{"compound": "Be₆S₅O", "space_group": "P31m", "method": "PBEsol", "bulk modulus [GPa]": 109}
{"compound": "Au₄H₄SeS₃", "space_group": "Cm", "system": "-2.4% (100) biaxial strain", "method": "r2SCAN+D3(BJ)-ATM", "energy relative to the unstrained cell [meV/atom]": 1.130, "mean in-plane stress, positive in tension [GPa]": -0.404}
{"compound": "palladium nickel fluoride PdNiF₆", "space_group": "R3̄", "system": "shear strain of +2.25% between the [0001] and [112̄0] directions", "method": "r2SCANh", "largest spin moment on one atom [μB]": 1.781}
{"compound": "CsNa2Sc3Se6", "space_group": "Cm", "method": "r2SCAN", "volume [Å³ per atom]": 26}
{"compound": "calcium lithium arsenide CaLiAs", "space_group": "I4/mmm", "method": "r2SCAN", "lowest optical phonon at the zone centre (negative if imaginary) [cm⁻¹]": 84.25}
{"compound": "La2AgCu", "space_group": "Amm2", "method": "r2SCAN+D3(BJ)-ATM+SOC", "density of states within about 0.2 eV of the Fermi level [states/eV per atom]": 0.840, "mean Fermi velocity [10⁵ m/s]": 2.879}
{"compound": "TeO3", "space_group": "R-3c", "system": "at 2 GPa", "method": "PET-OMat-S+D3(BJ) (machine-learned potential)", "volume [Å³ per atom]": 12, "experiment": "TeO3 (R-3c) at ambient pressure: volume = 11.27 Å³/atom (diffraction)"}
{"compound": "calcium zinc telluride Ca₂ZnTe₃", "space_group": "P3̄m1", "method": "r2SCAN+D4", "calculated band gap [eV]": 1.2}
{"compound": "PbZn₃Se₂Te₂", "space_group": "Pm", "method": "HSE06", "lowest optical phonon at the zone centre (negative if imaginary) [cm⁻¹]": 32.56}
{"compound": "Rb₂ThBr₂I₄", "space_group": "C2/m", "method": "r2SCAN", "energy of formation [eV per atom]": -1.9}
{"compound": "CoRuAg intermetallic", "space_group": "I4mm", "method": "PBEsol", "net moment [μB per atom]": 0.1}
{"compound": "cesium potassium telluride CsKTe", "space_group": "P4₂/mmc", "method": "SG4", "lowest optical phonon at the zone centre (negative if imaginary) [cm⁻¹]": 39.43, "mean electronic relative permittivity": 3.582, "long-wavelength refractive index (mean over directions)": 1.893}
{"compound": "rock-salt PbSe", "space_group": "Fm-3m", "system": "+0.5% biaxial strain in the (110) plane", "method": "r2SCAN+rVV10", "energy relative to the unstrained cell [meV/atom]": 0.450, "mean in-plane stress, positive in tension [GPa]": 0.497}
{"compound": "RbMgAs", "space_group": "P4/nmm", "method": "PBEsol+D3", "hole mass (harmonic mean over directions) [m_e]": 0.590}
{"compound": "NbNiPt₂ intermetallic", "space_group": "Pmmn", "method": "HSE06", "calculated band gap [eV]": 0.0}
{"compound": "ScZrAg₄Ga₂ intermetallic", "space_group": "P6̄m2", "method": "MACE-MPA-0 (machine-learned potential)", "shear modulus (Hill average) [GPa]": 34.16, "Young's modulus (Hill average) [GPa]": 91.88, "elastic constant C11 [GPa]": 151.4, "elastic constant C12 [GPa]": 102.2, "elastic constant C13 [GPa]": 50.36, "elastic constant C33 [GPa]": 180.1}
{"compound": "FrAgS", "space_group": "Cmcm", "method": "PET-MAD-S 1.6+D3(BJ) (machine-learned potential)", "remark": "without LO-TO splitting", "top optical phonon [cm⁻¹]": 337}
{"compound": "Rh₄Zn₃Al intermetallic", "space_group": "I4/mmm", "method": "SevenNet-l3i5 (machine-learned potential)", "bulk modulus [GPa]": 184}
{"compound": "MgAg2SnS4", "space_group": "I-4", "method": "LDA", "hole mass (harmonic mean over directions) [m_e]": 0.323}
{"compound": "hafnium scandium boride HfScB₄", "space_group": "P6/mmm", "system": "1:1 superlattice", "method": "PET-OMAD-S (machine-learned potential)", "elastic constant C44 [GPa]": 193.0, "Poisson's ratio (Hill average)": 0.129, "longitudinal speed of sound in a polycrystal [km/s]": 7.831, "transverse speed of sound in a polycrystal [km/s]": 5.110, "elastic Debye temperature [K]": 779.6}
{"compound": "CdSe", "space_group": "Fm-3m", "system": "+2% biaxial strain in the (001) plane", "method": "r2SCAN", "density of states within about 0.2 eV of the Fermi level [states/eV per atom]": 0.165, "mean Fermi velocity [10⁵ m/s]": 3.038, "energy relative to the unstrained cell [meV/atom]": 6.789, "mean in-plane stress, positive in tension [GPa]": 2.254}
{"compound": "RaSrSTe", "space_group": "R3m", "system": "under uniaxial strain of +3% in the [0001] direction, other dimensions fixed", "method": "HSE06", "calculated smallest direct gap [eV]": 2.875}
{"compound": "cadmium mercury magnesium selenide Cd₂HgMgSe₄", "space_group": "Pmm2", "method": "HSE06", "calculated band gap [eV]": 1.4}
{"compound": "InGa₄P₂Bi₃", "space_group": "R3m", "method": "PBEsol", "density of states within about 0.2 eV of the Fermi level [states/eV per atom]": 0.118}